Benchmark for antifluorite Mg2Ge (Fm-3m)

Formation energy
- calculated, HSE06: -0.322 eV/atom
- calculated, HSEsol: -0.327 eV/atom
- calculated, the RPA on formation and cohesion (on r²SCAN's orbitals): -0.38 eV/atom
- calculated, r2SCAN: -0.351 eV/atom
- calculated, BEEF-vdW, with its ensemble's spread: -0.244 eV/atom
- calculated, LDA: -0.312 eV/atom
- calculated, BLYP: -0.364 eV/atom
- calculated, r²SCAN+rVV10: -0.349 eV/atom
- calculated, vdW-DF2: -0.306 eV/atom
- calculated, SCAN: -0.319 eV/atom
- calculated, PBE0: -0.33 eV/atom
- calculated, B3LYP: -0.412 eV/atom
- calculated, HSE06+D3: -0.341 eV/atom
- calculated, revPBE: -0.265 eV/atom
- lab: -115 kJ/mol, or -0.399 eV/atom (formation enthalpy, CaF2 type (C1), 298 K)

Density
- calculated, PBEsol: 3.129 g/cm³
- calculated, r²SCAN0: 3.15 g/cm³
- calculated, HSE06: 3.1 g/cm³
- calculated, PBE: 3.042 g/cm³
- calculated, B3LYP: 3.06 g/cm³
- calculated, r²SCAN+rVV10: 3.14 g/cm³
- calculated, HSEsol: 3.16 g/cm³
- calculated, r2SCAN: 3.12 g/cm³
- calculated, SCAN: 3.16 g/cm³
- lab: 3.08 g/cm³ (antifluorite)
- lab: 3.091 g/cm³ (CaF2 type, X-ray)
- lab: 3.09 g/cm³ (cubic)
- lab: 3.086 g/cm³

Lattice thermal conductivity at 300 K
- calculated, Boltzmann equation in r²SCAN: 10.12 W/(m K)
- calculated, Boltzmann equation in the hybrid HSE06, by the Boltzmann equation in HSE06: 9.5 W/(m K)
- calculated, Boltzmann equation in r²SCAN+rVV10: 10.44 W/(m K)
- calculated, Boltzmann equation in the hybrid HSE06: 9.49 W/(m K)
- calculated, Slack's formula on r²SCAN's elastic constants: 48.4 W/(m K)
- calculated, r2SCAN: 10 W/(m K)
- lab: 9.3 W/(m K) (thermal conductivity, 300 K)
- lab: 0.1 W/(cm K), or 10 W/(m K) (thermal conductivity, 298 K, modulated Angström method)
- lab: 0.0628 W/(cm K), or 6.28 W/(m K) (thermal conductivity)
- lab: 13 W/(m K) (thermal conductivity, 298 K, undoped)

Band gap
- calculated, mBJ: 0.55 eV
- calculated, LDA: 0.31 eV
- calculated, HSE06@PBE: 0.53 eV
- calculated, HSE06, with r²SCAN's spin-orbit correction: 0.45 eV
- calculated, PBEsol: 0.08 eV
- calculated, HSE06: 0.52 eV
- calculated, GW (G₀W₀@PBE): 0.53 eV
- calculated, GW (G₀W₀@PBEsol): 0.51 eV
- calculated, PBE: 0.15 eV
- calculated, r²SCAN with spin-orbit coupling, on the r²SCAN structure: 0.37 eV
- calculated, r2SCAN: 0.43 eV
- calculated, GW (G₀W₀@r²SCAN): 0.76 eV
- calculated, PBE0: 1.18 eV
- calculated, GW (G₀W₀@HSE06): 0.56 eV
- lab: 0.57 eV
- lab: 0.54 eV (polycrystal)

C11
- calculated, r²SCAN0: 130 GPa
- calculated, rev-vdW-DF2: 111 GPa
- calculated, PBE: 107.2 GPa
- calculated, HSE06: 120 GPa
- calculated, LDA: 119.4 GPa
- calculated, PBEsol: 112.4 GPa
- calculated, r²SCAN+D4: 126 GPa
- calculated, PET-OMat-S (machine-learned potential): 103.9 GPa
- calculated, AM05: 111.1 GPa
- calculated, r2SCAN: 125.2 GPa
- calculated, PBE0: 121 GPa
- calculated, vdW-DF-cx: 112.8 GPa
- calculated, MACE-MPA-0 (machine-learned potential): 99.36 GPa
- calculated, vdW-DF3-opt2: 112 GPa
- lab: 117.9 GPa